Task: estimate the DFT-PBEsol result for tetragonal Fe1 Pt3 [I4/mmm].
Answer: length of lattice vector a 3.856 angstrom, cell length c 7.702 angstrom, mass density 18.59 g/cm3, average nearest-neighbor distance ⟨d_NN⟩ 2.725 angstrom, d_min(Pt–first shell) 2.725 angstrom and maximum first-shell bond length around platinum 2.727 angstrom
Experimentally, Fe1 Pt3 (isoferroplatinum, Pm-3m) has a density of 18.41 g/cm³ (calculated from X-ray cell).

Q: What does DFT-PBEsol give for tetragonal Fe5 Ni4 Pt4 [I4/m] (external pressure of 2 GPa)?
A: The length of lattice vector a is 9.406 angstrom, the cell length c is 3.606 angstrom, the mass density is 13.47 g/cm3, the average nearest-neighbor distance ⟨d_NN⟩ is 2.520 angstrom, the d_min(Pt–first shell) is 2.526 angstrom and the maximum first-shell bond length around platinum is 2.723 angstrom.

Q: What does DFT-r2SCAN give for trigonal Al6 Cu2 Ni1 Pt1 [P3m1] (-0.5% (0001) biaxial strain)?
A: The length of lattice vector a is 4.115 angstrom, the cell length c is 9.939 angstrom, the mass density is 6.183 g/cm3, the average nearest-neighbor distance ⟨d_NN⟩ is 2.435 angstrom, the d_min(Pt–first shell) is 2.483 angstrom and the maximum first-shell bond length around platinum is 2.851 angstrom.

Q: What does DFT-r2SCAN give for In3GaAs4 [I4/mmm] (at 0.5 GPa)?
A: The length of lattice vector a is 5.604 angstrom, the cell length c is 11.17 angstrom, the mass density is 6.758 g/cm3, the average nearest-neighbor distance ⟨d_NN⟩ is 2.738 angstrom, the d_min(Ga–first shell) is 2.644 angstrom and the maximum first-shell bond length around gallium is 2.802 angstrom.

Task: estimate the DFT-PBEsol result for hexagonal Co1 Fe1 Ni2 Pt2 [P-6m2] (external pressure of 4 GPa).
Answer: length of lattice vector a 4.035 angstrom, cell length c 5.165 angstrom, mass density 14.19 g/cm3, average nearest-neighbor distance ⟨d_NN⟩ 2.410 angstrom, d_min(Ni–first shell) 2.329 angstrom and maximum first-shell bond length around nickel 2.666 angstrom

Task: estimate the DFT-r2SCAN result for orthorhombic Hg1 Mg1 Se1 Te1 [Pmn2_1].
Answer: length of lattice vector a 4.449 angstrom, length of lattice vector b 8.863 angstrom, cell length c 6.240 angstrom, mass density 5.823 g/cm3 and average nearest-neighbor distance ⟨d_NN⟩ 2.673 angstrom

Q: What does DFT-HSE06 give for triclinic Ba2 Na2 O2 S4 U1 [P-1]?
A: The length of lattice vector a is 6.367 angstrom, the length of lattice vector b is 6.794 angstrom, the cell length c is 6.820 angstrom, the mass density is 4.624 g/cm3, the average nearest-neighbor distance ⟨d_NN⟩ is 2.443 angstrom and the d_min(O–first shell) is 1.851 angstrom.

Task: estimate the DFT-r2SCAN result for monoclinic Cu2 Se5 Sr2 Zr1 [C2/m].
Answer: length of lattice vector a 13.60 angstrom, length of lattice vector b 4.045 angstrom, cell length c 9.522 angstrom, mass density 5.570 g/cm3, average nearest-neighbor distance ⟨d_NN⟩ 2.572 angstrom and conventional-cell β 116.2 degrees

Task: estimate the DFT-PBEsol result for tetragonal zirconium titanate (ZrTiO4) [P-42_1m] (under uniaxial strain of +1% in the [001] direction).
Answer: length of lattice vector a 4.706 angstrom, cell length c 6.261 angstrom, mass density 4.864 g/cm3, average nearest-neighbor distance ⟨d_NN⟩ 1.976 angstrom, d_min(Ti–first shell) 1.944 angstrom and maximum first-shell bond length around titanium 2.005 angstrom
Measurements on unstrained ZrTiO4 (orthorhombic, Pbcn) find a density of 5.15 g/cm³ (theoretical density from unit cell).

Q: What does PBE+U give for monoclinic Cr1 O16 P2 Sb6 [C2]?
A: The length of lattice vector a is 15.65 angstrom, the length of lattice vector b is 5.396 angstrom, the cell length c is 11.43 angstrom and the conventional-cell β is 132.8 degrees.

Q: What does r2SCAN+rVV10 give for rhombohedral C2 Ge1 Si1 [R3m]?
A: The length of lattice vector a is 3.148 angstrom, the cell length c is 16.15 angstrom, the mass density is 4.481 g/cm3 and the average nearest-neighbor distance ⟨d_NN⟩ is 1.772 angstrom.

Q: What does DFT-r2SCAN give for monoclinic C1 Fe2 Ge2 La1 Y1 [Cm] (under uniaxial strain of -0.5% in the [100] direction)?
A: The length of lattice vector a is 10.84 angstrom, the length of lattice vector b is 4.034 angstrom, the cell length c is 6.995 angstrom, the mass density is 6.879 g/cm3, the average nearest-neighbor distance ⟨d_NN⟩ is 2.191 angstrom and the d_min(La–first shell) is 2.726 angstrom.

Task: estimate the r2SCAN+D3(BJ) result for monoclinic C18H8N4O2 [C2/m] (under uniaxial strain of -1% in the [100] direction).
Answer: length of lattice vector a 10.24 angstrom, length of lattice vector b 15.96 angstrom, cell length c 3.748 angstrom, mass density 1.697 g/cm3, average nearest-neighbor distance ⟨d_NN⟩ 1.201 angstrom and d_min(N–first shell) 1.311 angstrom
Experiment gives C18H8N4O2 (C2/m) a = 10.591, b = 16.035, c = 3.802 Å (296 K, X-ray diffraction, on the paper's own axes).

Q: What does DFT-PBEsol give for orthorhombic Co9 Cu5 [Amm2]?
A: The length of lattice vector a is 4.018 angstrom, the length of lattice vector b is 17.20 angstrom, the cell length c is 4.336 angstrom, the mass density is 9.401 g/cm3, the average nearest-neighbor distance ⟨d_NN⟩ is 2.437 angstrom and the d_min(Cu–first shell) is 2.443 angstrom.

Q: What does DFT-r2SCAN give for LaMoO4 [C2/c]?
A: The length of lattice vector a is 7.200 angstrom, the length of lattice vector b is 11.55 angstrom, the cell length c is 5.153 angstrom, the mass density is 6.025 g/cm3, the average nearest-neighbor distance ⟨d_NN⟩ is 1.961 angstrom and the conventional-cell β is 129.8 degrees.

Q: What does DFT-PBEsol give for rhombohedral Eu1 Ni4 Sb2 [R-3m]?
A: The length of lattice vector a is 4.131 angstrom, the cell length c is 23.93 angstrom, the mass density is 8.879 g/cm3, the average nearest-neighbor distance ⟨d_NN⟩ is 2.563 angstrom and the shortest interatomic distance involving Ni is 2.434 angstrom.

Q: What does r2SCAN+D3(BJ) give for trigonal In2 S1 Se1 [P-3m1]?
A: The length of lattice vector a is 3.947 angstrom, the cell length c is 16.61 angstrom, the mass density is 5.049 g/cm3 and the average nearest-neighbor distance ⟨d_NN⟩ is 2.583 angstrom.

Q: What does rev-vdW-DF2 give for monoclinic S6 Se2 Sn3 W1 [Pm]?
A: The length of lattice vector a is 6.565 angstrom, the length of lattice vector b is 3.628 angstrom, the cell length c is 11.67 angstrom, the mass density is 5.319 g/cm3, the average nearest-neighbor distance ⟨d_NN⟩ is 2.523 angstrom and the conventional-cell β is 90.79 degrees.

Task: estimate the DFT-r2SCAN result for tetragonal Co1 Pd1 Zn6 [P4/mmm].
Answer: length of lattice vector a 3.763 angstrom, cell length c 7.457 angstrom, mass density 8.769 g/cm3, average nearest-neighbor distance ⟨d_NN⟩ 2.604 angstrom, d_min(Zn–first shell) 2.585 angstrom and maximum first-shell bond length around zinc 2.714 angstrom

Task: estimate the DFT-PBEsol result for tetragonal Al2 As2 Ga3 Sb3 [I-4m2].
Answer: length of lattice vector a 4.217 angstrom, cell length c 29.64 angstrom, mass density 4.904 g/cm3 and average nearest-neighbor distance ⟨d_NN⟩ 2.551 angstrom

Q: What does r2SCAN+D3(BJ) give for trigonal Hf3 S5 Te1 [P3m1]?
A: The length of lattice vector a is 3.667 angstrom, the cell length c is 18.14 angstrom, the mass density is 6.472 g/cm3, the average nearest-neighbor distance ⟨d_NN⟩ is 2.572 angstrom, the d_min(Hf–first shell) is 2.505 angstrom and the maximum first-shell bond length around hafnium is 2.549 angstrom.

Q: What does DFT-HSE06 give for rhombohedral F6 Mo1 Ni1 [R-3]?
A: The length of lattice vector a is 5.208 angstrom, the cell length c is 13.90 angstrom, the mass density is 4.097 g/cm3, the average nearest-neighbor distance ⟨d_NN⟩ is 1.958 angstrom, the d_min(Mo–first shell) is 1.951 angstrom and the maximum first-shell bond length around molybdenum is 1.951 angstrom.

Task: estimate the DFT-PBEsol result for orthorhombic Ba1 Er2 Ni1 O5 [Immm].
Answer: length of lattice vector a 3.699 angstrom, length of lattice vector b 5.690 angstrom, cell length c 11.15 angstrom, mass density 8.639 g/cm3 and average nearest-neighbor distance ⟨d_NN⟩ 2.167 angstrom
As measured, Ba1 Er2 Ni1 O5 (Immm) has a = 3.747, b = 5.729, c = 11.275 Å (diffraction, on the paper's own axes).

Task: estimate the DFT-r2SCAN result for Mg4IrPtAl2 [P-6m2] (at 6 GPa).
Answer: length of lattice vector a 4.266 angstrom, cell length c 8.424 angstrom, mass density 6.735 g/cm3, average nearest-neighbor distance ⟨d_NN⟩ 2.619 angstrom, d_min(Al–first shell) 2.463 angstrom and maximum first-shell bond length around aluminum 2.463 angstrom

Q: What does DFT-PBEsol give for Co7Ni2Cu [P3m1] (at 12 GPa)?
A: The length of lattice vector a is 2.418 angstrom, the cell length c is 19.68 angstrom, the mass density is 9.891 g/cm3, the average nearest-neighbor distance ⟨d_NN⟩ is 2.386 angstrom, the d_min(Cu–first shell) is 2.418 angstrom and the maximum first-shell bond length around copper is 2.480 angstrom.

Q: What does DFT-PBEsol give for orthorhombic Fe2 Hf1 O1 [Cmmm] (↑↑ spin arrangement)?
A: The length of lattice vector a is 4.260 angstrom, the length of lattice vector b is 7.655 angstrom, the cell length c is 3.072 angstrom, the mass density is 10.15 g/cm3 and the average nearest-neighbor distance ⟨d_NN⟩ is 2.092 angstrom.

Q: What does DFT-HSE06 give for tetragonal Br2 Cl4 Cs2 Te1 [I4/mmm]?
A: The length of lattice vector a is 7.773 angstrom, the cell length c is 10.77 angstrom, the mass density is 3.546 g/cm3 and the average nearest-neighbor distance ⟨d_NN⟩ is 2.871 angstrom.

Q: What does DFT-PBEsol give for Ru4FeAl3 [P4/mmm] (-2.25% uniaxial strain along [001])?
A: The length of lattice vector a is 4.207 angstrom, the cell length c is 5.806 angstrom, the mass density is 8.741 g/cm3, the average nearest-neighbor distance ⟨d_NN⟩ is 2.549 angstrom, the d_min(Ru–first shell) is 2.542 angstrom and the maximum first-shell bond length around ruthenium is 2.975 angstrom.

Task: estimate the r2SCAN+rVV10 result for trigonal Cr1 Se4 Te2 W2 [P3m1] (external pressure of 8 GPa).
Answer: length of lattice vector a 3.265 angstrom, cell length c 19.31 angstrom, mass density 9.228 g/cm3, average nearest-neighbor distance ⟨d_NN⟩ 2.529 angstrom, d_min(W–first shell) 2.513 angstrom and maximum first-shell bond length around tungsten 2.515 angstrom

Task: estimate the HSE06+D3 result for triclinic C5H4N2O3S2 [P-1] (external pressure of 2 GPa).
Answer: length of lattice vector a 5.663 angstrom, length of lattice vector b 7.215 angstrom, cell length c 8.690 angstrom, mass density 2.100 g/cm3 and average nearest-neighbor distance ⟨d_NN⟩ 1.230 angstrom
Experimentally, C5H4N2O3S2 (P-1) has a = 5.833, b = 7.459, c = 9.197 Å (293 K, X-ray diffraction, on the paper's own axes).

Task: estimate the DFT-PBEsol result for orthorhombic Fe1 Hf2 Si1 [Cmcm].
Answer: length of lattice vector a 3.254 angstrom, length of lattice vector b 18.91 angstrom, cell length c 4.137 angstrom, mass density 11.50 g/cm3 and average nearest-neighbor distance ⟨d_NN⟩ 2.560 angstrom

Task: estimate the r2SCAN+D3(BJ) result for triclinic C8H6BrN3O2 [P-1] (-1.2% (001) biaxial strain).
Answer: length of lattice vector a 4.637 angstrom, length of lattice vector b 9.395 angstrom, cell length c 9.800 angstrom, mass density 2.020 g/cm3, average nearest-neighbor distance ⟨d_NN⟩ 1.216 angstrom and d_min(Br–first shell) 1.895 angstrom